{"formula": "Br₃ClCs₂Hg", "sg": "Immm", "xc": "PET-OMAD-S+D3(BJ) (machine-learned potential)", "V/N [Å^3/atom]": 35.2}
{"formula": "Y2STe2", "sg": "R3m", "xc": "rev-vdW-DF2", "V/N [Å^3/atom]": 30.9}
{"formula": "PbFCl-type CeOCl", "sg": "P4/nmm", "xc": "r2SCAN", "V/N [Å^3/atom]": 19.1, "experiment": "volume 19.08 Å³/atom (diffraction)"}
{"formula": "Rh2Al2Ge", "sg": "P-3m1", "xc": "PET-MAD-S 1.6 (machine-learned potential)", "V/N [Å^3/atom]": 15.3}
{"formula": "CoCu3Ni", "sg": "Cm", "xc": "r2SCAN+rVV10", "V/N [Å^3/atom]": 11.1}
{"formula": "Ti2V2Cu", "sg": "Fmmm", "xc": "r2SCAN", "V/N [Å^3/atom]": 14.3}
{"formula": "CaMgS₂", "sg": "Cmcm", "xc": "r2SCAN", "V/N [Å^3/atom]": 22.3}
{"formula": "Ir₃Sc₂Zn", "sg": "P3̄m1", "xc": "BLYP", "V/N [Å^3/atom]": 16.4}
{"formula": "BaMg2P2O8", "sg": "P-3", "xc": "r2SCAN", "V/N [Å^3/atom]": 15.3}
{"formula": "GeMg₆O₈", "sg": "Fm3̄m", "xc": "PBEsol", "V/N [Å^3/atom]": 9.9}
{"formula": "O₃PdSr", "sg": "Cmcm", "xc": "PBEsol", "V/N [Å^3/atom]": 12.1}
{"formula": "F₄Pd", "sg": "I4₁md", "xc": "LDA", "V/N [Å^3/atom]": 11.6, "experiment": "F4Pd (Fdd2): volume 12.57 Å³/atom (diffraction)"}
{"formula": "MoNbTi", "sg": "P3m1", "xc": "PET-OMAD-S (machine-learned potential)", "V/N [Å^3/atom]": 16.2}
{"formula": "B₂CNi₂Y", "sg": "I4/mmm", "xc": "PBEsol", "V/N [Å^3/atom]": 10.6}
{"formula": "AsGa₂Ti₆", "sg": "P6̄2m", "xc": "r2SCAN", "V/N [Å^3/atom]": 16.3}
{"formula": "ordered RbKAgAs₀.₅P₀.₅", "sg": "Pm", "xc": "r2SCAN", "V/N [Å^3/atom]": 30.5}